Nb6PdPt (Pm-3)
functional: LDA
remark: doubtful
density of states within about 0.2 eV of the Fermi energy: 1.218 states/eV per atom

Co4Al3Ge (P4/mmm), at 10 GPa
functional: PBEsol
lattice constant a: 2.793 Å
c: 11.14 Å
density: 7.439 g cm⁻³
mean nearest-neighbor separation: 2.401 Å
⟨d⟩ from the Ge site to its 8 NNs: 2.392 Å

ZrIr3Ge4 (Pm)
functional: optPBE-vdW
remark: doubtful: it includes the strain energy of another functional's geometry
formation energy from the elements: -0.34 eV per atom

Zr4In2AlGa (Cmmm), -2% biaxial strain in the (001) plane
functional: PET-OMat-S (machine-learned potential)
E_strain: 8.271 meV per atom
average of the two in-plane principal stresses (tension taken as positive): -3.243 GPa

Pd2 Ti5 (I4/mmm, no. 139)
functional: PET-OMat-S (machine-learned potential)
second-order elastic constant C44: 46.98 GPa
ν_H: 0.382

Co1 Ni1 Rh6 (I4/mmm, no. 139)
functional: PET-OMat-S (machine-learned potential)
volume per atom: 13.4 Å³/atom

C2H6Hg2O6Se2 (C2/c), at 6 GPa
functional: r2SCAN+D3(BJ)
volume per atom: 10.8 Å³/atom

S6 Se4 Sn3 W2 (P3m1, no. 156)
functional: rev-vdW-DF2
density of states within about 0.4 eV of the Fermi energy: 0.273 states/eV per atom

C5H13N3O3 (P-1), +2% biaxial strain in the (001) plane, other dimensions held
functional: HSE06+D3(BJ)
calculated band gap E_g: 5.72 eV

C18H12N4 (P-1)
functional: rVV10
volume per atom: 10.5 Å³/atom
experimental value: volume 11.19 Å³/atom (295 K, diffraction)

Ca4 O10 Zr3 (I4/mmm, no. 139), keeping the Sr4Zr3O10 lattice
functional: PBEsol
photon energy at which the absorption coefficient reaches 10 μm⁻¹: 4.057 eV
R(589 nm): 14.74 %
optical constant n at 589 nm: 2.246
extinction coefficient k at 589 nm: 0.000
optical constant n at 193 nm: 1.720
extinction coefficient k at 193 nm: 1.399

triclinic tetrathiafulvalene (C6H4S4), at 4 gigapascals
functional: DD-r2SCANH
calculated band gap E_g: 2.75 eV

Fe2 Ni1 W1 (P4/mmm, no. 123), (001) plane strained biaxially by -0.8%
functional: r2SCAN
magnetization M: 0.51 μB/atom

In4NAs3 (P3m1), +1% uniaxial strain along [0001]
functional: PBEsol
density of states within about 0.2 eV of the Fermi energy: 0.111 states/eV per atom
E_strain: 0.801 meV per atom
tension-positive uniaxial stress: 0.945 GPa

Cr1 Ga3 (I4/mmm, no. 139)
functional: r2SCAN
remark: not the ground state
magnetization M: 0.65 μB/atom

Al1 In4 N3 Sb2 (Cm, no. 8)
functional: r2SCAN-L
calculated band gap E_g: 0.00 eV